Q: What does r²SCAN give for cubic silver niobium oxide?
A: The theoretical direct gap E<sub>g</sub>,dir is 1.941 eV.
In experiments on AgNbO3 (Pbcm), the band gap is 2.8 eV (polycrystal, UV-vis absorption).

Task: estimate the r²SCAN result for ordered Hf<sub>0.25</sub>Zr<sub>0.75</sub>O<sub>2</sub> (Pmm2) (+0.8% equibiaxial strain in (100)).
Answer: theoretical direct gap E<sub>g</sub>,dir 4.760 eV

Task: estimate the rSCAN result for TiRuTe (F-43m) (+3% biaxial strain in the (111) plane).
Answer: theoretical direct gap E<sub>g</sub>,dir 1.228 eV

Task: estimate the HSE06@PBE result for ordered In<sub>0.125</sub>Ga<sub>0.875</sub>Se (P3m1) (-4.5% equibiaxial strain in (0001)).
Answer: theoretical direct gap E<sub>g</sub>,dir 2.365 eV

Q: What does PBE+D3(BJ) give for SnPtS4 (P2/m) (-2% biaxial strain in the (100) plane)?
A: The theoretical direct gap E<sub>g</sub>,dir is 1.395 eV.

Q: What does r2SCANh give for O3-lithium cobaltate (+3% strain applied along the [0001] axis)?
A: The theoretical direct gap E<sub>g</sub>,dir is 3.441 eV.

Q: What does HSE06@PBE give for Mo<sub>4</sub>SSe<sub>3</sub>Te<sub>4</sub> (Pm) (ε = -2.4% along [010], all other strain components zero)?
A: The theoretical direct gap E<sub>g</sub>,dir is 1.319 eV.

Q: What does r2SCAN+D3(BJ) give for SnMgO2 (P4mm)?
A: The theoretical direct gap E<sub>g</sub>,dir is 2.349 eV.

Task: estimate the PBE0 result for ZrTi2O6 (C222).
Answer: theoretical direct gap E<sub>g</sub>,dir 6.140 eV

Task: estimate the r²SCAN result for Ti<sub>2</sub>HfBa<sub>3</sub>O<sub>9</sub> (Pmm2).
Answer: theoretical direct gap E<sub>g</sub>,dir 2.972 eV

Task: estimate the HSE06@PBE result for CdCl2 (R-3m) (+1.5% uniaxial strain along [1-100], other dimensions held).
Answer: theoretical direct gap E<sub>g</sub>,dir 4.847 eV
In experiments on unstrained CdCl2 (R-3m), the band gap is 6.4 eV (single crystal, near-normal-incidence reflectance).

Task: estimate the HSE06@PBE result for rutile stannic oxide.
Answer: theoretical direct gap E<sub>g</sub>,dir 2.337 eV
As measured, it has a band gap of 3.6 eV (n-type).

Q: What does PBE give for Al<sub>2</sub>GaInN<sub>4</sub> (P3m1) (ε = +3% along [0001], all other strain components zero)?
A: The theoretical direct gap E<sub>g</sub>,dir is 0.880 eV.

Q: What does HSE06@PBE give for cadmium(II) sulfide (CdS) (P6<sub>3</sub>mc) (ε = +1.5% along [0001], all other strain components zero)?
A: The theoretical direct gap E<sub>g</sub>,dir is 2.011 eV.
Experimentally, unstrained CdS (F-43m) has a band gap of 2.5 eV.

Q: What does PW91 give for sodium selenide (Na<sub>2</sub>Se) (P6<sub>3</sub>/mmc) (external pressure of 0.5 GPa)?
A: The theoretical direct gap E<sub>g</sub>,dir is 1.142 eV.

Task: estimate the PBE0 result for Pb2TeS (R-3m) (+3% biaxial strain in the (0001) plane).
Answer: theoretical direct gap E<sub>g</sub>,dir 1.658 eV